Within DFT (LDA), CsRbCaF4 (I4mm) is found to have a calculated smallest direct gap of 6.223 eV.

Pd2In (P-1, triclinic) was studied in DFT-PBEsol, where its volume equals 16 Å³ per atom.

BeHg2STe2 (P63mc) was studied in r2SCAN0, where its calculated band gap equals 0.7 eV.

Within DFT (LDA), Ru2NiAl3 (Cmmm) is found to have a calculated band gap of 0.0 eV.

MgZn2In2O6 (R3m, rhombohedral) (ε_biax = -1% in the (11-20) plane) was studied in DFT-PBEsol, where its lowest optical phonon at the zone centre (negative if imaginary) equals 53.95 cm⁻¹.

CaMgSe2 (Cmcm, orthorhombic) was studied in revTPSS (remark: doubtful), where its hole mass (harmonic mean over directions) equals 0.408 m_e.

NaCl-type cadmium selenide was studied in HSE12, where its volume equals 23 Å³ per atom. Experimentally, CdSe (P63mc) has a volume of 28.05 Å³/atom (diffraction).

Within DFT-PBEsol, Ba2Sr3LaCa6 (I4mm, tetragonal) is found to have a density of states within about 0.4 eV of the Fermi level of 1.482 states/eV per atom, a shear modulus (Hill average) of 7.68 GPa, a Young's modulus (Hill average) of 19.72 GPa, a highest zone-centre vibration of the computed cell of 144.1 cm⁻¹, a Poisson's ratio (Hill average) of 0.283 and a longitudinal speed of sound in a polycrystal of 3.011 km/s.

Within HISS, SrRhGa (P4/nmm, tetragonal) (ε_biax = +1.5% in the (001) plane) (remark: without LO-TO splitting) is found to have a highest zone-center phonon of 227 cm⁻¹.

TiMo5 (Cmmm, orthorhombic) was studied in DFT-PBEsol, where its density of states within about 0.2 eV of the Fermi level equals 0.572 states/eV per atom.

Within DFT (LDA), LaCuO2 (P63/mmc) (remark: doubtful: it includes the strain energy of another functional's geometry) is found to have a formation energy of -2.6 eV per atom.

Within DFT-PBEsol, TaNbSi2C4 (P3m1, trigonal) is found to have an elastic constant C33 of 404.1 GPa, an elastic constant C44 of 49.92 GPa, a Poisson's ratio (Hill average) of 0.307, a longitudinal speed of sound in a polycrystal of 7.102 km/s, a transverse speed of sound in a polycrystal of 3.745 km/s and an elastic Debye temperature of 542.2 K.

MgNbCo2 (P4/mmm, tetragonal) (using the MgNbPt2 cell parameters) was studied in DFT-r2SCAN, where its calculated band gap equals 0.0 eV.

Sc4As3Te (Cmmm) was studied in DFT-r2SCAN, where its formation energy equals -1.6 eV per atom.

Within PET-OMAD-S (machine-learned potential), Ca6SeTeS4 (C2) is found to have a bulk modulus of 54 GPa.

BiAsTe3 (P21/m) was studied in BLYP+D3, where its formation energy equals -0.1 eV per atom.

Within DFT (LDA), Cd2MgS3 (P6_3mc, hexagonal) is found to have a volume of 24 Å³ per atom.

Cd2Hg2SSe3 (Pm) was studied in DFT-r2SCAN, where its volume equals 28 Å³ per atom.

Within r2SCAN+D3(BJ), Ti2Nb2SeS (Imma, orthorhombic) is found to have a longest distance from Nb to its first shell of neighbours of 3.325 Å.

Within DFT-r2SCAN, B2AsSb (P-4m2, tetragonal) (-1.5% [001] uniaxial strain) is found to have a lattice constant a of 3.561 Å, a lattice constant c of 4.968 Å, a density of 5.755 g/cm³, a mean distance to the nearest neighbour of 2.143 Å, a shortest distance from B to its first shell of neighbours of 2.114 Å and a longest distance from B to its first shell of neighbours of 2.231 Å.

Within HSEsol, Zr8SeS3 (Imm2, orthorhombic) is found to have a calculated band gap of 0.0 eV.

Within MACE-MPA-0 (machine-learned potential), CdZn4Te5 (P3m1, trigonal) (remark: without LO-TO splitting) is found to have a highest zone-center phonon of 182 cm⁻¹.

Within PET-OMAD-S (machine-learned potential), CdN6 (C2, monoclinic) (under an applied pressure of 15 GPa) is found to have a volume of 10 Å³ per atom.

SrAg2Te2 (P-3m1, trigonal) was studied in DFT-PBEsol, where its electron effective mass equals 0.09 electron masses.

Within PET-OMAD-S (machine-learned potential), In4PAsBi2 (P-42m, tetragonal) (remark: without LO-TO splitting) is found to have a highest zone-center phonon of 273 cm⁻¹.

Within DFT-PBEsol, InAl2NP2 (Imm2, orthorhombic) is found to have an electron effective mass of 0.16 electron masses.

Within Stillinger-Weber (force field), Cd2Zn3S2Se3 (Imm2, orthorhombic) (-2.25% [010] uniaxial strain) is found to have an energy relative to the unstrained cell of 3.315 meV/atom and a uniaxial stress, positive in tension of -1.962 GPa.

Within DFT-PBEsol, Fe2GaB2 (Cmmm) is found to have a formation energy of -0.3 eV per atom.

Within SG4, In3GaP2Sb2 (Cm, monoclinic) (under an applied pressure of 1 GPa) is found to have a lowest optical phonon at the zone centre (negative if imaginary) of 26.23 cm⁻¹.

CsAuCdSe2 (Cmme, orthorhombic) was studied in TASK, where its calculated band gap equals 3.2 eV.

Within DFT-HSE06, Mg4STe3 (Amm2, orthorhombic) is found to have a volume of 31 Å³ per atom.

Within DFT-HSE06, Mo2TiSi3 (Amm2, orthorhombic) (+0.75% [010] uniaxial strain) is found to have a lowest optical phonon at the zone centre (negative if imaginary) of 120.9 cm⁻¹.